Simulation summary

When unstrained ZnSe (F-43m) is measured, the volume is 22.76 Å³/atom (diffraction). PBE predicts that zinc-blende ZnSe [F-43m, #216] (under biaxial strain of +2.4% in the (001) plane) has an average volume per atom of 23.9 Å³/atom.
r2SCAN predicts that rock-salt titanium monocarbide [Fm-3m, #225] (-0.5% uniaxial strain parallel to [111]) has a ρλ along the c-axis of 22.54 10⁻¹⁶ Ω m², an energy difference ΔE with respect to the unstrained lattice of 0.345 meV per atom and an applied uniaxial stress (σ > 0 for tension) of -2.217 GPa.
SevenNet-l3i5 (machine-learned potential) gives TaMoC2 [P-6m2, #187] an average volume per atom of 11.0 Å³/atom.
LDA gives CsCl-type CaTl [Pm-3m] (remark: without LO-TO splitting) a maximum zone-center phonon frequency (no LO-TO splitting) of 140 cm-1.
LDA predicts that W2Ag [P-3m1, #164] has an average volume per atom of 15.7 Å³/atom.
Experimentally, Nb (Im-3m) has a volume of 18.07 Å³/atom (diffraction). PET-OMAD-S (machine-learned potential) predicts that bcc niobium metal has an average volume per atom of 17.5 Å³/atom.
PET-OMAD-S (machine-learned potential) gives zinc-blende ZnTe (under biaxial strain of -1% in the (001) plane) an energy difference ΔE with respect to the unstrained lattice of 1.156 meV per atom and a ⟨σ∥⟩ (tension positive) of -0.664 GPa.
r2SCAN predicts that NiAs-type SnCu [P63/mmc] (at 6 GPa) has a lowest q = 0 optical phonon frequency ν_opt (minus sign if imaginary) of 125.4 cm-1.
Experimentally, unstrained MgAl2O4 (Fd-3m) has a volume of 9.45 Å³/atom (diffraction). PET-OMAD-S (machine-learned potential) gives magnesium aluminum oxide spinel [Fd-3m, #227] (-1% uniaxial strain parallel to [001]) an average volume per atom of 9.5 Å³/atom.
r2SCAN predicts that AuIn2 [Fm-3m, #225] has a DOS near EF (about ±0.2 eV) of 0.335 states/eV per atom, a mean carrier speed at the Fermi energy of 11.89 10⁵ m/s, a direction-averaged Drude plasma frequency of 7.556 eV and a (ρλ)_avg over directions of 11.12 10⁻¹⁶ Ω m².
As measured, LiPO3 (monoclinic, P2/c) has a formation enthalpy of -1254.8 kJ/mol (298 K). SevenNet-l3i5+D3(BJ) (machine-learned potential) predicts that LiPO3 [R-3c] has a ΔEf of -2.10 eV/atom.
In experiments on AlP (F-43m) at ambient pressure, the smallest direct gap is 3.56 eV (300 K). GW (G₀W₀@LDA) predicts that zinc-blende aluminium phosphide (P = 2 GPa) has a computed lowest direct bandgap of 4.204 eV.